Task: estimate the SevenNet-0 (machine-learned potential) result for Ti2PtIrCu2Al2 in P-4m2, No. 115 (remark: doubtful: it relaxed to a cell whose proportions differ from the given one's by over 8%).
Answer: elastic constant C11 203.7 GPa, elastic constant C12 134.2 GPa, elastic constant C13 165.7 GPa, elastic constant C33 193.2 GPa and elastic constant C44 38.21 GPa

Q: What does MACE-MPA-0 (machine-learned potential) give for La3Ga2 in I4/mmm, No. 139 (remark: doubtful: it relaxed to a cell whose proportions differ from the given one's by over 8%)?
A: The lowest optical phonon at the zone centre (negative if imaginary) is 47.33 cm⁻¹.

Q: What does HSE06+D3 give for CSbO3 in R-3m, No. 166?
A: The volume is 13.2 Å³ per atom.

Task: estimate the PBEsol result for Sc2AsS in R-3m, No. 166 (remark: without LO-TO splitting).
Answer: top optical phonon 308 cm⁻¹

Task: estimate the PET-MAD-S 1.6 (machine-learned potential) result for SrMgPt2Sn in I-4m2, No. 119.
Answer: elastic constant C44 33.04 GPa, Poisson's ratio (Hill average) 0.339, longitudinal speed of sound in a polycrystal 3.638 km/s, transverse speed of sound in a polycrystal 1.794 km/s and elastic Debye temperature 213.1 K

Q: What does r2SCAN give for Mg3Y6Al2In in Immm, No. 71?
A: The volume is 25.5 Å³ per atom.

Q: What does MACE-MPA-0 (machine-learned potential) give for PdMn3B2 in Fmm2, No. 42 (remark: without LO-TO splitting)?
A: The top optical phonon is 472 cm⁻¹.

Task: estimate the r2SCAN result for Pb3O4 in Pbam, No. 55 (uniaxial [010] strain of +4.5%).
Answer: energy relative to the unstrained cell 8.594 meV/atom and uniaxial stress, positive in tension 3.398 GPa

Q: What does PBEsol give for HfPd2Si2 in I4/mmm, No. 139?
A: The energy of formation is -0.77 eV per atom.

Task: estimate the AM05 result for CaZr2TeO8 in Cmmm, No. 65.
Answer: hole mass (harmonic mean over directions) 2.325 m_e

Task: estimate the PBEsol result for CsAg2Bi in Pmmn, No. 59 (at the lattice parameters of CsNa2Bi).
Answer: density of states within about 0.4 eV of the Fermi level 0.242 states/eV per atom and highest zone-centre vibration of the computed cell 134.3 cm⁻¹

Q: What does PET-OMat-S (machine-learned potential) give for BaAgAl6 in P4/mmm, No. 123 (remark: without LO-TO splitting)?
A: The top optical phonon is 341 cm⁻¹.

Q: What does PBEsol+DMFT give for MnAu4 in C2/m, No. 12 (remark: not the ground state)?
A: The largest lasting moment of a d shell in the paramagnet is 3.887 μB and the largest instantaneous moment of a d shell is 3.974 μB.

Task: estimate the LDA result for Sc4Zn3CuSn4 in Imm2.
Answer: density of states within about 0.4 eV of the Fermi level 0.453 states/eV per atom

Q: What does vdW-DF-cx give for RbK3Na2As2 in P3m1, No. 156 (-3% uniaxial deformation along [11-20], cell otherwise fixed)?
A: The energy relative to the unstrained cell is 3.366 meV/atom and the uniaxial stress, positive in tension is -1.149 GPa.

Task: estimate the r2SCAN+D3(BJ) result for BaLa2HfO6 in R3, No. 146.
Answer: mean electronic relative permittivity 4.071, long-wavelength refractive index (mean over directions) 2.018 and birefringence (extraordinary less ordinary index) -0.065

Task: estimate the r2SCAN+D3(BJ) result for Ti4S5Te3 in P3m1, No. 156.
Answer: energy of formation -1.27 eV per atom

Q: What does HSE06 give for Ba2In2O5 in P4/mmm, No. 123?
A: The lowest optical phonon at the zone centre (negative if imaginary) is 45.12 cm⁻¹.

Q: What does r2SCAN give for Cd3S2Se in Cmc21, No. 36?
A: The lowest optical phonon at the zone centre (negative if imaginary) is 38.96 cm⁻¹, the mean lattice thermal conductivity at 300 K is 7.868 W/(m K) and the mean lattice thermal conductivity at 300 K with a single isotope of each element is 8.063 W/(m K).

Q: What does HSE06+D3 give for Hf2S3Se in Pm, No. 6 ((100) plane strained biaxially by -2.25%, remaining dimensions unchanged)?
A: The calculated smallest direct gap is 1.367 eV, the energy relative to the unstrained cell is 13.25 meV/atom and the mean in-plane stress, positive in tension is -4.061 GPa.

Q: What does TASK give for CsSnH in P21/m, No. 11?
A: The mean electron mass is 0.25 electron masses.

Q: What does r2SCAN give for KRbI2O6 in Pm, No. 6?
A: The energy of formation is -1.04 eV per atom.

Q: What does r2SCAN+rVV10 give for VW2 in C2/m, No. 12?
A: The density of states within about 0.2 eV of the Fermi level is 0.498 states/eV per atom.

Task: estimate the PBEsol result for MoVIr2 in P4/mmm, No. 123 (at the lattice parameters of NbVIr2).
Answer: calculated band gap 0.00 eV

Task: estimate the vdW-DF2 result for Li5TaO5 in C2/m, No. 12.
Answer: volume 10.3 Å³ per atom

Task: estimate the PBEsol0 result for rock-salt CaTe (biaxial ε∥ = -1.2%, (001) plane).
Answer: calculated band gap 2.79 eV
Experimentally, unstrained CaTe (Fm-3m) has an optical gap of 4.1 eV.

Task: estimate the r2SCAN result for La2Rh4ZnGe3 in P-4m2.
Answer: lattice constant a 4.254 Å, lattice constant c 10.24 Å, density 8.720 g/cm³ and mean distance to the nearest neighbour 2.637 Å

Q: What does r2SCAN give for HfTa4 in C2/m, No. 12?
A: The volume is 18.8 Å³ per atom.

Task: estimate the r2SCAN result for Sr2Al3 in Fdd2 (on the lattice of Ca2Al3).
Answer: mean distance to the nearest neighbour 2.845 Å and mean distance from the Sr site to its 15 nearest neighbours 3.507 Å

Task: estimate the HISS result for Ga2Al2TeS3Se2 in P1 (remark: doubtful).
Answer: hole mass (harmonic mean over directions) 1.169 m_e

Q: What does r2SCAN give for CdAlInSeTe3 in P1, No. 1?
A: The mean electron mass is 0.18 electron masses.

Q: What does r2SCAN give for Y4PNS2 in P2/m, No. 10?
A: The electron-phonon coupling constant λ is 0.388 and the electrons' mean free path at 300 K is 7.158 nm.